First-principles data

compound	symmetry	case	functional	remark	ω_max(Γ) [cm-1]	expt.
K2TaNbO6	Amm2	-1.5% biaxial strain in the (001) plane	PBEsol	without LO-TO splitting	895	-
Hg4Se3Te	P3m1	-	PBEsol	without LO-TO splitting	173	-
RbCa2AsSe	I-4m2	-	PET-OMAD-S+D3(BJ) (machine-learned potential)	without LO-TO splitting	258	-
GeCdZn4O6	Cm	-	SevenNet-l3i5 (machine-learned potential)	without LO-TO splitting	542	-
titanium monosilicide	Cmmm	+2% uniaxial strain along [100], other dimensions held	LDA	without LO-TO splitting	359	-
SiGe	P3m1	-	Tersoff (force field)	without LO-TO splitting	507	Si0.5Ge0.5 (diamond-type random alloy, Fd-3m): highest zone-centre phonon 490 cm⁻¹ (film, 300 K, Raman scattering)
NaCl-type barium oxide	-	at 1 GPa	PBEsol	without LO-TO splitting	103	BaO (Fm-3m) at ambient pressure: highest zone-centre phonon 146 cm⁻¹ (infrared TO mode)
IrCoAl4	P4/mmm	-	PBEsol	without LO-TO splitting	419	-
TiC2O6	C2	-	PBEsol	without LO-TO splitting	1161	-
ZrRuN2	R-3m	+2.4% shear strain between [0001] and [1-100]	PBEsol	without LO-TO splitting	627	-
HfZrN2	P4/mmm	-2% uniaxial strain along [100]	r2SCAN	without LO-TO splitting	535	-
SnZn5S6	P3m1	-	MACE-MPA-0+D3(BJ) (machine-learned potential)	without LO-TO splitting	338	-
rock-salt SrS	Fm-3m	-	PBE	without LO-TO splitting	173	zone-centre TO phonon 185 cm⁻¹
CuCa2GaSe4	I-42m	-	PBE	without LO-TO splitting	231	-
NaBSe2	P3m1	-	PET-OMAD-S (machine-learned potential)	without LO-TO splitting	738	-
O3-NaScO2	R-3m	+1.2% uniaxial strain along [0001]	PBE	without LO-TO splitting	514	-